Experimentally, unstrained Zn2SiO4 (I-42d) has a = 7.007, c = 6.464 Å (diffraction structure refinement). Experimentally, unstrained Zn2SiO4 (willemite, R-3) has a density of 4.04 g/cm³ (specific gravity of natural mineral).
Task: estimate the r²SCAN result for Zn2SiO4 (I-42d) (+0.75% biaxial strain in the (001) plane).
Answer: unit-cell parameter a 7.077 Å, unit cell dimension c 6.386 Å, ρ_calc 4.628 g/cm³, mean nearest-neighbour (NN) spacing 1.734 Å, shortest Si–neighbor distance in the first coordination shell 1.640 Å and longest Si–neighbour distance in the first coordination sphere 1.640 Å

When unstrained NSr2 (R-3m) is measured, the density is 3.547 g/cm³ (X-ray). When unstrained NSr2 (anti-CdCl2 type, R-3m) is measured, a = 3.857, c = 20.696 Å (neutron powder diffraction).
Task: estimate the PBEsol result for NSr₂ (R3̄m) (+0.5% uniaxial strain along [0001]).
Answer: unit-cell parameter a 3.797 Å, unit cell dimension c 20.77 Å, ρ_calc 3.635 g/cm³, mean nearest-neighbour (NN) spacing 2.583 Å, shortest N–neighbor distance in the first coordination shell 2.583 Å and longest N–neighbour distance in the first coordination sphere 2.583 Å

Task: estimate the PBEsol result for AlGaO₈Sc₂Si (Cm).
Answer: unit-cell parameter a 11.48 Å, lattice parameter b 2.922 Å, unit cell dimension c 9.663 Å, ρ_calc 4.216 g/cm³, mean nearest-neighbour (NN) spacing 1.865 Å and conventional unit-cell parameter β 123.6 degrees

Task: estimate the PBE+U result for RbK2Mn2F7 (I4/mmm).
Answer: unit-cell parameter a 4.279 Å and unit cell dimension c 21.99 Å

Task: estimate the PBEsol result for InAuO (Cmme).
Answer: unit-cell parameter a 6.201 Å, lattice parameter b 8.485 Å, unit cell dimension c 4.494 Å, ρ_calc 9.208 g/cm³ and mean nearest-neighbour (NN) spacing 2.119 Å

Q: What does r²SCAN+rVV10 give for Mo₃SeTe₇W (P3m1) (-0.75% biaxial strain in the (0001) plane)?
A: The unit-cell parameter a is 3.482 Å, the unit cell dimension c is 28.25 Å, the ρ_calc is 8.084 g/cm³, the mean nearest-neighbour (NN) spacing is 2.686 Å, the shortest Te–neighbor distance in the first coordination shell is 2.709 Å and the longest Te–neighbour distance in the first coordination sphere is 2.720 Å.

Task: estimate the PBEsol result for AgW (Cmmm).
Answer: unit-cell parameter a 3.019 Å, lattice parameter b 4.390 Å, unit cell dimension c 4.864 Å, ρ_calc 15.03 g/cm³, mean nearest-neighbour (NN) spacing 2.664 Å and minimum distance from W to any other atom 2.664 Å

Q: What does PBE give for AlGa₃N₄ (Pmc2₁)?
A: The unit-cell parameter a is 3.195 Å, the lattice parameter b is 11.06 Å, the unit cell dimension c is 5.194 Å, the ρ_calc is 5.285 g/cm³, the mean nearest-neighbour (NN) spacing is 1.934 Å and the shortest N–neighbor distance in the first coordination shell is 1.899 Å.

Q: What does PBEsol give for HfO₅W (I4mm) (at 20 GPa)?
A: The unit-cell parameter a is 5.195 Å, the unit cell dimension c is 7.088 Å, the ρ_calc is 7.679 g/cm³ and the mean nearest-neighbour (NN) spacing is 1.812 Å.

Task: estimate the LDA result for Li₂ScTa (Pmm2) (+1.5% uniaxial strain along [100]).
Answer: unit-cell parameter a 2.758 Å, lattice parameter b 5.230 Å, unit cell dimension c 4.961 Å, ρ_calc 5.563 g/cm³, mean nearest-neighbour (NN) spacing 2.720 Å and shortest Ta–neighbor distance in the first coordination shell 2.758 Å

Task: estimate the PBEsol result for SSeZn₂ (P3m1) (-1.2% biaxial strain in the (0001) plane).
Answer: unit-cell parameter a 3.839 Å, unit cell dimension c 19.23 Å, ρ_calc 4.906 g/cm³, mean nearest-neighbour (NN) spacing 2.347 Å, shortest Zn–neighbor distance in the first coordination shell 2.311 Å and longest Zn–neighbour distance in the first coordination sphere 2.443 Å

In the lab, unstrained CSi (27R, R3m) shows a = 3.073, c = 67.86 Å and a density of 3.21 g/cm³.
Task: estimate the PBEsol result for 27R-CSi (R3m) (+1.2% uniaxial strain along [1-100]).
Answer: unit-cell parameter a 3.104 Å, unit cell dimension c 67.92 Å, ρ_calc 3.196 g/cm³, mean nearest-neighbour (NN) spacing 1.888 Å, shortest Si–neighbor distance in the first coordination shell 1.887 Å and longest Si–neighbour distance in the first coordination sphere 1.898 Å

Q: What does PBE give for Al₂B₃N₄P (Imm2)?
A: The unit-cell parameter a is 2.908 Å, the lattice parameter b is 2.915 Å, the unit cell dimension c is 21.00 Å, the ρ_calc is 3.235 g/cm³ and the mean nearest-neighbour (NN) spacing is 1.760 Å.

Q: What does PBE give for GaPb3 (P63/mmc) (+2% biaxial strain in the (0001) plane)?
A: The unit-cell parameter a is 6.980 Å, the unit cell dimension c is 5.695 Å, the ρ_calc is 9.556 g/cm³, the mean nearest-neighbour (NN) spacing is 3.444 Å, the shortest Ga–neighbor distance in the first coordination shell is 3.470 Å and the longest Ga–neighbour distance in the first coordination sphere is 3.490 Å.

Q: What does PBE give for Cr₃Fe₃Sn₂ (P6̄m2) (+1% uniaxial strain along [0001])?
A: The unit-cell parameter a is 5.485 Å, the unit cell dimension c is 4.391 Å, the ρ_calc is 8.141 g/cm³, the mean nearest-neighbour (NN) spacing is 2.468 Å, the shortest Sn–neighbor distance in the first coordination shell is 2.748 Å and the longest Sn–neighbour distance in the first coordination sphere is 2.867 Å.

Task: estimate the PBE result for ErFeSi (Pnma).
Answer: unit-cell parameter a 6.838 Å, lattice parameter b 4.189 Å and unit cell dimension c 6.823 Å

Task: estimate the PBE+D3(BJ) result for Mo₄Se₅Te₃ (Pm).
Answer: unit-cell parameter a 5.808 Å, lattice parameter b 3.360 Å, unit cell dimension c 13.23 Å, ρ_calc 7.472 g/cm³, mean nearest-neighbour (NN) spacing 2.574 Å and conventional unit-cell parameter β 90.80 degrees

Q: What does PBEsol give for LaLuO3 (Pnma)?
A: The unit-cell parameter a is 5.981 Å, the lattice parameter b is 8.330 Å, the unit cell dimension c is 5.785 Å, the ρ_calc is 8.340 g/cm³, the mean nearest-neighbour (NN) spacing is 2.229 Å and the shortest La–neighbor distance in the first coordination shell is 2.352 Å.

Q: What does LDA give for AlBe (P6̄m2) (at 2 GPa)?
A: The unit-cell parameter a is 2.674 Å, the unit cell dimension c is 3.916 Å, the ρ_calc is 2.464 g/cm³, the mean nearest-neighbour (NN) spacing is 2.494 Å, the shortest Be–neighbor distance in the first coordination shell is 2.494 Å and the longest Be–neighbour distance in the first coordination sphere is 2.674 Å.

Task: estimate the PBEsol result for WTiRu2O8 (P2/m).
Answer: unit-cell parameter a 4.748 Å, lattice parameter b 2.828 Å, unit cell dimension c 9.464 Å, ρ_calc 7.340 g/cm³, mean nearest-neighbour (NN) spacing 1.940 Å and conventional unit-cell parameter β 90.54 degrees

In the lab, unstrained O7P2Si (AIII, monoclinic, P21/c) shows a density of 3.046 g/cm³ (single crystal, X-ray density, X-ray diffraction).
Q: What does PBEsol give for O₇P₂Si (P6₃/m) (+1% biaxial strain in the (0001) plane)?
A: The unit-cell parameter a is 4.786 Å, the unit cell dimension c is 12.02 Å, the ρ_calc is 2.813 g/cm³, the mean nearest-neighbour (NN) spacing is 1.551 Å, the shortest O–neighbor distance in the first coordination shell is 1.521 Å and the longest O–neighbour distance in the first coordination sphere is 1.569 Å.

Task: estimate the r²SCAN result for Ge₂PbSi (P3m1) (-0.75% uniaxial strain along [0001]).
Answer: unit-cell parameter a 4.186 Å, unit cell dimension c 13.76 Å, ρ_calc 6.052 g/cm³, mean nearest-neighbour (NN) spacing 2.495 Å, shortest Si–neighbor distance in the first coordination shell 2.380 Å and longest Si–neighbour distance in the first coordination sphere 2.685 Å

Task: estimate the r²SCAN+rVV10 result for CdSnSe2 (P-6m2) (at 1.5 GPa).
Answer: unit-cell parameter a 4.123 Å, unit cell dimension c 17.22 Å, ρ_calc 5.098 g/cm³, mean nearest-neighbour (NN) spacing 2.647 Å, shortest Se–neighbor distance in the first coordination shell 2.522 Å and longest Se–neighbour distance in the first coordination sphere 2.812 Å

Task: estimate the PBEsol result for BaHfO₆SrTi (F4̄3m).
Answer: unit-cell parameter a 8.079 Å, ρ_calc 6.894 g/cm³, mean nearest-neighbour (NN) spacing 2.155 Å, shortest Sr–neighbor distance in the first coordination shell 2.857 Å and longest Sr–neighbour distance in the first coordination sphere 2.857 Å

Task: estimate the PBEsol result for SiSn (I4̄m2).
Answer: unit-cell parameter a 5.299 Å, unit cell dimension c 2.990 Å, ρ_calc 5.806 g/cm³, mean nearest-neighbour (NN) spacing 2.753 Å, shortest Sn–neighbor distance in the first coordination shell 2.753 Å and longest Sn–neighbour distance in the first coordination sphere 2.990 Å

Task: estimate the PBEsol result for Pb7C4Ge3 (R3m) (at 3 GPa).
Answer: unit-cell parameter a 3.572 Å, unit cell dimension c 83.00 Å, ρ_calc 9.320 g/cm³, mean nearest-neighbour (NN) spacing 2.419 Å and first-shell ⟨d⟩ at the Pb site 2.390 Å

Q: What does PBE+D3(BJ) give for Pt3Se4Te2 (P-3m1) (+0.75% biaxial strain in the (0001) plane)?
A: The unit-cell parameter a is 3.904 Å, the unit cell dimension c is 14.54 Å, the ρ_calc is 10.00 g/cm³, the mean nearest-neighbour (NN) spacing is 2.589 Å, the shortest Pt–neighbor distance in the first coordination shell is 2.557 Å and the longest Pt–neighbour distance in the first coordination sphere is 2.641 Å.

In the lab, unstrained F2Fe (P42/mnm) shows a = 4.696, c = 3.308 Å (experiment column).
Q: What does PBEsol give for F₂Fe (P4₂/mnm) (+2% uniaxial strain along [110]) (remark: not the ground state; doubtful)?
A: The unit-cell parameter a is 5.052 Å.

Q: What does PBE+D3(BJ) give for MoS₈W₃ (Imm2) (+0.8% biaxial strain in the (010) plane)?
A: The unit-cell parameter a is 3.178 Å, the lattice parameter b is 24.16 Å, the unit cell dimension c is 5.505 Å, the ρ_calc is 7.103 g/cm³, the mean nearest-neighbour (NN) spacing is 2.409 Å and the shortest S–neighbor distance in the first coordination shell is 2.404 Å.

Q: What does PBE+U give for Co₂F₇Na (C2/c)?
A: The unit-cell parameter a is 18.27 Å, the lattice parameter b is 5.037 Å, the unit cell dimension c is 5.511 Å and the conventional unit-cell parameter β is 94.40 degrees.

When AlC2Ta3 (P63/mmc) is measured, a = 3.09, c = 19.135 Å (293 K, diffraction) and the density is 12.2 g/cm³ (theoretical density from lattice parameters).
Task: estimate the r²SCAN result for AlC₂Ta₃ MAX phase.
Answer: unit-cell parameter a 3.091 Å, unit cell dimension c 19.20 Å, ρ_calc 12.42 g/cm³, mean nearest-neighbour (NN) spacing 2.303 Å, shortest Al–neighbor distance in the first coordination shell 2.848 Å and longest Al–neighbour distance in the first coordination sphere 3.091 Å

Q: What does r²SCAN give for HfN₃Zr₂ (P3̄m1)?
A: The unit-cell parameter a is 3.168 Å, the unit cell dimension c is 16.41 Å, the ρ_calc is 9.387 g/cm³, the mean nearest-neighbour (NN) spacing is 2.277 Å, the shortest N–neighbor distance in the first coordination shell is 2.261 Å and the longest N–neighbour distance in the first coordination sphere is 2.302 Å.